crystal & system & theory & cell volume per atom [Å^3/atom] & observed \\
\hline
zinc-blende aluminum arsenide & +2% biaxial strain in the (111) plane & PET-MAD-S 1.6 (machine-learned potential) & 23.6 & unstrained AlAs (F-43m): volume = 22.67 Å³/atom (diffraction) \\